Calculated properties

At the r2SCAN meta-GGA level, MnCoPt6 (P4/mmm, no. 123) shows an energy of formation of -0.3 eV/atom.
According to DFT (PBE), CoNi4Si10 (Immm) has an energy of formation of -0.3 eV/atom.
According to PET-MAD-S 1.6 (machine-learned potential), a 2D form of Ti3Se4Te2 (remark: doubtful: it includes the strain energy of another functional's geometry) has an energy of formation of -1.1 eV/atom.
At the DFT (PBE) level, TiTaSi4 (F222, no. 22) shows an energy of formation of -0.5 eV/atom.
At the r2SCAN meta-GGA level, ordered Sn0.75Si0.25O2 (Cmmm, no. 65) (remark: doubtful: it includes the strain energy of another functional's geometry) shows an energy of formation of -2.1 eV/atom.
At the DFT (PBE) level, β-tin(IV) nitride shows an energy of formation of 0.4 eV/atom.
According to PBE+D3(BJ), copper scandium oxide (P4/mmm, no. 123) has an energy of formation of -1.9 eV/atom.
According to PET-MAD-S 1.6 (machine-learned potential), TiSi2C3 (P3m1, no. 156) has an energy of formation of -0.3 eV/atom.
In the lab, CuBr (zincblende, F-43m) shows a formation enthalpy of -105 kJ/mol, or -0.5441 eV/atom (298 K). According to DFT-LDA, CuBr (Pa-3) (remark: doubtful: it includes the strain energy of another functional's geometry) has an energy of formation of -0.4 eV/atom.
At the DFT (PBEsol) level, CoCu (Fd-3m, no. 227) shows an energy of formation of 0.1 eV/atom.
When PtSi (Pnma) is measured, the formation enthalpy is -120 kJ/mol (298.15 K). At the r2SCAN meta-GGA level, platinum monosilicide (F-43m, no. 216) shows an energy of formation of -0.4 eV/atom.
According to PBE+U, SrCo4CrO7 (Cmc21, no. 36) has an energy of formation of -1.8 eV/atom.
According to MACE-MPA-0 (machine-learned potential), CTi3O8 (R3m, no. 160) has an energy of formation of -2.5 eV/atom.
According to PBE+D3(BJ), P4S3Se3 (Cm) has an energy of formation of -0.1 eV/atom.
According to PET-OMat-S (machine-learned potential), CsSrAl7Ge (P4mm, no. 99) has an energy of formation of -0.1 eV/atom.
At the PBE+D4 level, AuIn3 (P63/mmc, no. 194) (remark: doubtful: it includes the strain energy of another functional's geometry) shows an energy of formation of 0.0 eV/atom.